First-principles data

Li₂SO₄·H₂O (P2₁, no. 4); GGA-PBEsol; unit-cell parameter b: 4.804 angstrom; length of lattice vector c: 8.183 angstrom; angle β between lattice vectors a and c: 106.73 deg [measured: a = 5.448, b = 4.834, c = 8.141 Å (single crystal, 90 K, single-crystal X-ray diffraction, on the paper's own axes)]
Al₂₀LaV₂ (Fd-3m, no. 227); vdW-DF2; longitudinal velocity of sound: 6.65 km/s; v_T: 3.99 km/s; Debye temperature: 505 K [measured: Debye temperature = 430 K (CeCr2Al20-type cubic, powder, calorimetric, heat capacity)]
α-Sn; optB88-vdW; mean atomic volume: 36 Å3/atom [measured: volume = 34.19 Å³/atom (diffraction)]
CeK₂O₈P₂ (I4₁/amd, no. 141), based on the r2SCAN crystal structure; DD-RSH-CAM with spin-orbit coupling; calculated VBM–CBM gap: 6.7 eV [measured: CeK2O8P2 (P21/c): band gap = 2.46 eV (optical absorption)]
Cl₃HgTl (Pnma, no. 62), based on the r²SCAN-rVV10 crystal structure; GLLB-SC; calculated direct gap E_g^dir: 3.89 eV [measured: band gap = 2.74 eV (single crystal, 292 K, optical absorption edge)]
Bi₂O₆Sr (P-31m, no. 162); revPBE+D3; lattice parameter a: 5.621 angstrom; length of lattice vector c: 5.328 angstrom [measured: a = 5.541, c = 5.34 Å (diffraction)]
B₆P (R-3m, no. 166); HSE; Debye temperature: 1404 K [measured: Debye temperature = 1160 K (boron carbide type, from elastic constants, sound velocities)]
Bi₂Nb₂O₉Sr (Cmc2₁, no. 36); r²SCAN+rVV10 (remark: without LO-TO splitting); highest optical phonon frequency at Γ: 894 cm⁻¹
B4C (Cm); BLYP; mean atomic volume: 7 Å3/atom
scheelite F₄GdLi; HSE06+D3; G_iso: 33.1 GPa; isotropic modulus of elasticity E: 88.2 GPa; isotropic Poisson's ratio: 0.331; second-order elastic constant C11: 122 GPa; second-order elastic constant C12: 59.2 GPa; second-order elastic constant C13: 66.1 GPa
B₂BaCuO₅ (C2, no. 5); r²SCAN0; lattice parameter a: 6.461 angstrom; unit-cell parameter b: 9.133 angstrom; length of lattice vector c: 3.985 angstrom; angle β between lattice vectors a and c: 96.09 deg [measured: a = 6.485, b = 9.165, c = 3.971 Å (on the paper's own axes)]
xenotime-type O₄PSc; r²SCAN (remark: without LO-TO splitting); highest optical phonon frequency at Γ: 1081 cm⁻¹
Cr₂N (P-31m, no. 162); MS2 (remark: in its own antiferromagnetic order); magnetic moment: 0.0 μB/atom
Li₂O₆TeW (P2₁/c, no. 14); r²SCAN+rVV10, corrected for spin-orbit coupling; calculated direct gap E_g^dir: 3.88 eV
SrIn2As2 (P63/mmc); optB86b-vdW; calculated VBM–CBM gap: 0.0 eV
olivine Mg₂O₄Si; PBE+D3; ΔE_f: -2.9 eV atom⁻¹ [measured: formation enthalpy = -2174 kJ/mol (298 K)]
EuLiPSe₄ (Ama2, no. 40); HSE; lattice parameter a: 9.820 angstrom; unit-cell parameter b: 9.973 angstrom; length of lattice vector c: 7.599 angstrom [measured: a = 10.559, b = 10.415, c = 6.492 Å (crystal structure refinement, on the paper's own axes)]
LuNiSi₃ (Cmmm, no. 65); vdW-DF-cx; ΔE_f: -0.7 eV atom⁻¹
β-AlLi (Fd-3m, no. 227); optB86b-vdW; mean atomic volume: 16 Å3/atom
LuCd4O(BO3)3 (Cm); BEEF-vdW; lattice parameter a: 8.035 angstrom; unit-cell parameter b: 15.978 angstrom; length of lattice vector c: 3.508 angstrom; angle β between lattice vectors a and c: 99.96 deg
orthorhombic AsCr; DFT-LDA; ΔE_f: -0.2 eV atom⁻¹
InTe (Fm-3m); rVV10 (remark: without LO-TO splitting); highest optical phonon frequency at Γ: 75 cm⁻¹
Ba5(BO3)3F (Pnma); DFT-LDA; mean atomic volume: 15 Å3/atom [measured: volume = 16.12 Å³/atom (293 K, diffraction)]
GdSi (Pnma, no. 62); GGA-PBE (remark: in its own antiferromagnetic order); magnetic moment: 0.0 μB/atom [measured: saturation moment per atom = 3.65 μB (single crystal, in a saturating field, 4.2 K, pulsed-field magnetization up to 40 T)]